First-principles data

HfZrSe2Te2, sheet; GGA-PBE; mean distance to the nearest neighbour 2.753 Å; height between the outermost atoms 3.367 Å; lattice constant a 3.871 Å; lattice constant b 6.701 Å; mean distance from the Zr site to its 6 nearest neighbours 2.808 Å
orthorhombic ordered W0.5Mo0.5 (space group #65), (001) in-plane biaxial strain of -2.4%; GGA-PBE; lattice constant a 3.099 Å; lattice constant b 4.393 Å; lattice constant c 4.576 Å; density 14.92 g/cm³; mean distance to the nearest neighbour 2.688 Å; shortest distance from Mo to its first shell of neighbours 2.688 Å
cubic NaAg3Li4S4 (space group #215), (001) in-plane biaxial strain of +2%; LDA; volume 17.5 Å³ per atom
α-lithia, (111) in-plane biaxial strain of -2%; PET-MAD-S 1.6 (machine-learned potential) (remark: without LO-TO splitting); highest zone-center phonon 586 cm⁻¹; vs experiment: unstrained Li2O (antifluorite, Fm-3m): highest zone-centre phonon 520 cm⁻¹ (powder, Raman spectroscopy)
bcc nickel; GGA-PBE (remark: doubtful: the cell is unstable against strain in DFT); elastic constant C11 142.9 GPa; elastic constant C12 219.1 GPa; elastic constant C44 156.5 GPa
hexagonal PdPtSi (space group #189), at the lattice parameters of PdNiSi; LDA; density of states within about 0.2 eV of the Fermi level 0.149 states/eV per atom
Sn2Si2CGe3 (space group Amm2), +1% uniaxial strain along [010]; LDA; density of states within about 0.2 eV of the Fermi level 0.119 states/eV per atom
cubic indium(III) phosphide (space group #216), (001) in-plane biaxial strain of +2%; GGA-PBE; energy relative to the unstrained cell 5.369 meV/atom; mean in-plane stress, positive in tension 1.598 GPa
CaH2O2, two-dimensional crystal, at the lattice parameters of CdH2O2; HSE06; computed smallest direct gap 5.158 eV
orthorhombic Co3Ni2Si10 (space group #71), (001) in-plane biaxial strain of -3%; LAK; density of states within about 0.4 eV of the Fermi level 0.190 states/eV per atom
PbSi7C8 (space group P3m1), at 12 GPa; LDA; change in volume -5.129 %
hexagonal Zr3Al3C5 (space group #194); GGA-PBEsol; volume 12.0 Å³ per atom
tetragonal ordered SnS0.5Se0.5 (space group #123), -0.8% strain applied along the [100] axis; GGA-PBEsol (remark: without LO-TO splitting); highest zone-center phonon 98 cm⁻¹
tetragonal La2NiZnSb4 (space group #115), (110) in-plane biaxial strain of -1.6%; SevenNet-0 (machine-learned potential); energy relative to the unstrained cell 3.858 meV/atom; mean in-plane stress, positive in tension -1.569 GPa
Sr2ZrHfO6 (space group I4/m); SevenNet-l3i5 (machine-learned potential); volume 14.2 Å³ per atom
rock-salt CsF (space group Fm-3m); GGA-PBEsol; electron effective mass 0.40 electron masses
MnNi3 (space group P4/mmm), +1.6% uniaxial strain along [001]; r²SCAN (remark: doubtful: differences from other cells or methods may come from unequal k-meshes, smearings or other settings); largest spin moment on one atom 3.434 μB; vs experiment: unstrained MnNi3 (Pm-3m): ordered moment 3.15 μB (for Mn, atomically ordered alloy, approximate value)
BaSr2Ni6O12 (space group P-6); r²SCAN; largest spin moment on one atom 1.210 μB
Ba2CaWO6 (space group Fm-3m); GLLB-SC; electron effective mass 1.18 electron masses
PtNiGe (space group I-4m2); PET-OMat-S (machine-learned potential) (remark: without LO-TO splitting); highest zone-center phonon 242 cm⁻¹
trigonal SnPt2S6 (space group #164); HSE06; computed band gap 0.84 eV
half-Heusler TiCoSb (space group F-43m), -3% biaxial strain in the (111) plane; revPBE (remark: doubtful); mean in-plane stress, positive in tension -7.788 GPa
rhombohedral CrMn3Ge4 (space group #146), -3.6% strain applied along the [0001] axis; GGA-PBE; volume 13.3 Å³ per atom
Ta3Mn2C (space group P4132); GGA-PBE; lattice constant a 7.000 Å
orthorhombic Ni2AuAg (space group #25); EAM (force field); volume 14.4 Å³ per atom
orthorhombic copper (space group #63); EAM (force field); volume 12.4 Å³ per atom; vs experiment: Cu (Fm-3m): volume 11.81 Å³/atom (diffraction)
CsKF2 (space group P4/mmm); PET-MAD-S 1.6 (machine-learned potential) (remark: without LO-TO splitting); highest zone-center phonon 214 cm⁻¹
monoclinic ordered Sn0.3125Ge0.6875 (space group #6), (001) in-plane biaxial strain of -0.8%; r²SCAN; volume 26.2 Å³ per atom
orthorhombic Al3PAs2 (space group #44); r²SCAN0; computed band gap 2.98 eV
spinel MgTi2O4, at 10 gigapascals; LDA; computed band gap 0.00 eV
cubic niobium metal (space group #225); GGA-PBEsol (remark: doubtful: the cell is unstable against strain in DFT); elastic constant C11 -28.05 GPa; elastic constant C12 277.5 GPa; elastic constant C44 -65.31 GPa
trigonal VSnS2Se2 (space group #156), (0001) in-plane biaxial strain of +2.25%, no out-of-plane cell relaxation; PBE+D3(BJ); magnetic moment 0.17 μB per atom